- zirconium tungstate (ZrW2O8) (P213): r²SCAN+rVV10 isotropic shear modulus 31.2 GPa, isotropic Young's modulus 84.7 GPa, isotropic Poisson's ratio 0.360, elastic constant C11 156 GPa, elastic constant C12 73.0 GPa, elastic constant C13 73.0 GPa; vs experiment: C11 = 127.6 GPa (alpha, cubic, single crystal, 300 K, pulse-echo ultrasound), C12 = 75.5 GPa (0 K, resonant ultrasound)
- X2 phase yttrium monosilicate: r2SCAN (remark: of the electrons alone, at long wavelengths) refractive index 1.81, birefringence 0.0278; vs experiment: refractive index = 1.8 (at 420 nm, at emission peak wavelength)
- Re3B (Cmcm): MS2 volume 12.2 Å³/atom; vs experiment: volume = 12.21 Å³/atom (diffraction)
- C15 LaRu2: r²SCAN0 formation energy -0.25 eV/atom
- geikielite (MgTiO3) (R-3): PBE+D3 formation energy -3.02 eV/atom; vs experiment: formation enthalpy = -1572 kJ/mol (powder, 298 K, quoted from thermochemical tables)
- brucite magnesium dihydroxide: r²SCAN+D3, Reuss's bound, as under hydrostatic pressure bulk modulus 56 GPa; vs experiment: bulk modulus = 42 GPa (brucite)
- Na2CdGe2Se6 (Cc): vdW-DF-cx formation energy -0.57 eV/atom
- gallium(III) bromide (GaBr3) (P21/c): HSE06 volume 42.5 Å³/atom; vs experiment: volume = 32.76 Å³/atom (diffraction)
- BaAl4Se7 (Pc): r²SCAN0 calculated least direct gap 4.40 eV
- cubic scandium(III) oxide (Ia-3): RPBE isotropic shear modulus 76.6 GPa, isotropic Young's modulus 197 GPa, isotropic Poisson's ratio 0.288, elastic constant C11 252 GPa, elastic constant C12 106 GPa, elastic constant C13 106 GPa; vs experiment: shear modulus = 90 GPa (cubic, 293 K), Young's modulus = 229 GPa (powder, sonic resonance), Poisson's ratio = 0.288 (polycrystal, 99.8% dense, ultrasonic pulse-echo)
- rocksalt silver(I) bromide: r²SCAN+D3 (remark: without LO-TO splitting) highest zone-center phonon frequency 90 cm-1; vs experiment: highest zone-centre phonon = 79 cm⁻¹ (290 K, far-infrared reflection)
- B3 beryllium selenide, r2SCAN-optimized structure: r²SCAN with independent particles and HSE06's gap, where absorption reaches 1 per μm (remark: by direct transitions alone, 1.91 eV above the indirect gap) calculated optical gap 5.40 eV; vs experiment: band gap = 4.2 eV